DFT results

Crystal & Symmetry & Case & Method & Mean atomic volume [Å^3/atom] & measured \\
\hline
yttrium manganese oxide (Y$_2$Mn$_2$O$_7$) & Fd$\bar{3}$m & ferromagnetic (001) planes stacked antiferromagnetically & DFT-PBEsol & 10.9 & Y2Mn2O7 (Fd-3m): volume = 11.06 Å³/atom (298 K, diffraction) \\
ordered Mg$_{0.4}$Cd$_{0.4}$Hg$_{0.2}$Se & P3m1 & - & MACE-MPA-0 (machine-learned potential) & 29.2 & - \\